Q: What does WC give for Fe2CoNiB2 (Fmm2, no. 42)?
A: The net moment is 0.62 μB per atom.

Task: estimate the PBE+U result for Cs2Fe2As2O7 (Imm2, no. 44).
Answer: net moment 0.00 μB per atom

Task: estimate the r²SCAN result for Fe2Au3 (I4/mmm, no. 139).
Answer: net moment 1.26 μB per atom

Q: What does LAK give for Mg4VN4 (P-43m, no. 215) (+2.4% (110) biaxial strain, out-of-plane dimension fixed)?
A: The net moment is 0.11 μB per atom.

Task: estimate the optB86b-vdW result for FeCoO2 (P3m1) (+1.5% uniaxial strain along [0001]).
Answer: net moment 1.70 μB per atom

Task: estimate the LDA result for V2Te3 (R-3, no. 148).
Answer: net moment 0.76 μB per atom

As measured, unstrained FePt (P4/mmm) has a saturation moment per atom of 1.7 μB (magnetization).
Q: What does PBE give for FePt (iron platinum) (Pm-3m, no. 221) (same cell size and shape as FeCo)?
A: The net moment is 1.45 μB per atom.

Task: estimate the PBEsol result for WCo3PtNi3 (P-4m2, no. 115).
Answer: net moment 0.40 μB per atom

Q: What does PBE give for NiCu (Pm-3m)?
A: The net moment is 0.10 μB per atom.

Experimentally, unstrained Fe0.5Co0.5 (Pm-3m) has a saturation moment per atom of 2.42 μB (magnetization).
Task: estimate the PBEsol result for CoFe (Pmm2) (-3% biaxial strain in the (001) plane, other dimensions held).
Answer: net moment 2.07 μB per atom

Q: What does PBE give for CdCoO2 (R3m, no. 160) (remark: not the ground state)?
A: The net moment is 0.76 μB per atom.

Q: What does PBE+U give for a sheet of NiSnO2Cl2 (+1.5% uniaxial strain along a shortest lattice vector)?
A: The net moment is 0.33 μB per atom.

Task: estimate the vdW-DF-cx result for TiVCl6 (P-31m) (+1.6% uniaxial strain along [0001], other dimensions held).
Answer: net moment 0.26 μB per atom

Q: What does PBE give for Fe2IrCo (Cmmm, no. 65)?
A: The net moment is 1.93 μB per atom.

Q: What does HSE06 give for LiCo3O6 (C2/m, no. 12)?
A: The net moment is 0.20 μB per atom.

Q: What does PBEsol give for IrMnO4 (Cmmm, no. 65) (remark: not the ground state)?
A: The net moment is 0.35 μB per atom.